{"formula": "MoSeTe", "case": "sheet", "xc": "HSEsol", "remark": "doubtful: the step to a band edge, which was taken from another method's bands, may not hold here", "IP [eV]": 4.3}
{"formula": "In3GaN4", "sg": "P6_3mc, hexagonal", "xc": "GFN1-xTB (tight binding)", "mean atomic volume [Å³ per atom]": 16}
{"formula": "Ga2Al2SnO8", "sg": "C2/m", "xc": "PBEsol", "mean atomic volume [Å³ per atom]": 11}
{"formula": "InSb3Te6", "case": "free-standing 2D crystal", "xc": "PW91", "computed band gap E_g [eV]": 0.3}
{"formula": "MoGeSi", "sg": "Cmcm, orthorhombic", "case": "+2% biaxial strain in the (010) plane", "xc": "PBE", "distance from Mo to its farthest first-shell neighbor [Å]": 2.729, "ε_⊥ (normal to the (010) plane) [%]": -0.758}
{"formula": "Si3Ge3N8", "sg": "Pm, monoclinic", "case": "-2.25% biaxial strain in the (001) plane, other dimensions held", "xc": "PBEsol+D3(BJ)", "remark": "doubtful: it includes the strain energy of another functional's geometry", "strain energy per atom [meV atom⁻¹]": 21.04}
{"formula": "Sn2NF4Cl", "sg": "Pmmm, orthorhombic", "xc": "PET-MAD-S 1.6 (machine-learned potential)", "G_H [GPa]": 31.40, "Young's modulus (Voigt–Reuss–Hill average) [GPa]": 83.02}
{"formula": "LaMnPS", "sg": "P4/nmm, tetragonal", "case": "at 4 GPa", "xc": "r²SCAN+rVV10", "net spin moment [μB per atom]": 0.5}
{"formula": "Al4NP3", "sg": "R3m, rhombohedral", "xc": "PBE", "elastic stiffness c13 [GPa]": 51.49, "elastic stiffness c33 [GPa]": 206.4, "elastic stiffness c44 [GPa]": 42.20}
{"formula": "HfTaSi", "sg": "Pnma, orthorhombic", "xc": "PBEsol", "θ_D^el [K]": 361.7}
{"formula": "O3-KCrS2", "case": "-3.6% biaxial strain in the (0001) plane, other dimensions held", "xc": "r²SCAN", "highest spin magnetic moment among all atomic sites [Bohr magnetons]": 3.031, "strain energy per atom [meV atom⁻¹]": 28.56, "half-trace of the in-plane stress tensor (compression negative) [GPa]": -6.613, "lab value": "unstrained KCrS2 (R-3m): ordered moment = 3.04 μB (for Cr, powder neutron diffraction)"}
{"formula": "rock-salt ZrN", "case": "+1.5% biaxial strain in the (001) plane", "xc": "PBE", "mean atomic volume [Å³ per atom]": 12, "lab value": "unstrained ZrN (Fm-3m): volume = 11.99 Å³/atom (diffraction)"}
{"formula": "In2PSb", "sg": "P-4m2, tetragonal", "xc": "SCAN", "mean atomic volume [Å³ per atom]": 30}
{"formula": "InGaAl2O6", "sg": "Cm", "xc": "LDA", "remark": "doubtful: it includes the strain energy of another functional's geometry", "formation energy from the elements [eV atom⁻¹]": -2.6}
{"formula": "ZrPdNi2Si4", "sg": "Pm, monoclinic", "case": "+1.5% biaxial strain in the (001) plane", "xc": "PET-OMat-S (machine-learned potential)", "mean atomic volume [Å³ per atom]": 14}
{"formula": "2H-CuScO2", "xc": "LDA", "mean atomic volume [Å³ per atom]": 12, "lab value": "volume = 12.74 Å³/atom (290 K, diffraction)"}
{"formula": "HfZr3O8", "sg": "I-42m, tetragonal", "case": "at 3 GPa", "xc": "PBEsol", "conduction-band effective mass [mₑ]": 0.77}
{"formula": "WCrSiN", "sg": "Pmm2, orthorhombic", "xc": "LDA", "density of electronic states g(E) within roughly 0.2 eV on either side of the Fermi level [states/eV per atom]": 0.550, "average v_F [10⁵ m/s]": 2.673, "highest spin magnetic moment among all atomic sites [Bohr magnetons]": 0.000}
{"formula": "ZrSn3S4Se4", "sg": "P3m1, trigonal", "case": "+1.2% biaxial strain in the (0001) plane", "xc": "LAK", "computed direct band gap [eV]": 1.543}
{"formula": "NbNiAl2", "sg": "I-4m2, tetragonal", "xc": "PBEsol", "mean atomic volume [Å³ per atom]": 14}
{"formula": "TaWS4", "sg": "P-6m2", "case": "-1% biaxial strain in the (0001) plane", "xc": "optB88-vdW", "mean atomic volume [Å³ per atom]": 19}
{"formula": "CoIr2", "sg": "P-3m1, trigonal", "xc": "SevenNet-0 (machine-learned potential)", "mean atomic volume [Å³ per atom]": 13}
{"formula": "Pb4SeSTe2", "sg": "P4/mmm, tetragonal", "case": "+3% shear strain between [001] and [110]", "xc": "WC", "computed band gap E_g [eV]": 0.0}
{"formula": "NbWSe4", "sg": "Cmmm", "xc": "PET-OMAD-S (machine-learned potential)", "mean atomic volume [Å³ per atom]": 22}